First-principles data

optB86b-vdW predicts that Fe4O5 [Cmcm] has a spin moment at the Fe site of 3.44 μ_B and a spin moment at the O site of 0.20 μ_B. PBE+D3 gives Fe3Al2Si4 [Cmcm] a spin moment at the Fe site of 0.00 μ_B. DFT (LDA) gives FeBaF4 [Cmc2_1] a spin moment at the Fe site of 3.25 μ_B. In experiments on it, the ordered moment is 4.2 μB (for Fe). HSE06+D3 gives Fe2TiO4 [Imma] (remark: D3 may have made this false) a spin moment at the Fe site of 3.43 μ_B. Measurements on Fe2TiO4 (phase not stated) find an ordered moment of 4.2 μB (for Fe, 4.2 K). vdW-DF-cx predicts that GaMnFe2 [Fm-3m] has a spin moment at the Fe site of 0.01 μ_B and a spin moment at the Mn site of 2.25 μ_B. RPBE predicts that franklinite (ZFO) has a spin moment at the Fe site of 3.71 μ_B and a spin moment at the O site of 0.08 μ_B. As measured, it has an ordered moment of 4 μB (spinel, for Fe, extrapolated to 0 K). r²SCAN+D4 predicts that ordered scheelite-type bismuth iron molybdate has a spin moment at the Fe site of 3.74 μ_B. r²SCAN+D4 gives L10 iron platinum a spin moment at the Fe site of 3.28 μ_B and a spin moment at the Pt site of 0.40 μ_B. As measured, it has an ordered moment of 2.8 μB (for Fe, by neutron diffraction, on a bulk sample). optB88-vdW gives rocksalt ferrous oxide a spin moment at the Fe site of 3.29 μ_B. In experiments on it, the ordered moment is 4.03 μB (for Fe, for the composition Fe₀.₉₉O, at 8 K, by neutron diffraction, on a powder). DFT (LDA) gives orthoferrite TbFeO3 (remark: 4f moments left out) a spin moment at the Fe site of 0.80 μ_B. In the lab, it shows an ordered moment of 4.8 μB (orthorhombic perovskite, for Fe, neutron diffraction). PBE+U gives Al2Fe3Si3O12 [Ia-3d] a spin moment at the Fe site of 3.54 μ_B. optB86b-vdW gives lawrencite (iron(II) chloride) [R-3m] a spin moment at the Fe site of 3.46 μ_B. In experiments on it, the ordered moment is 4.4 μB (hexagonal, for Fe, neutron diffraction).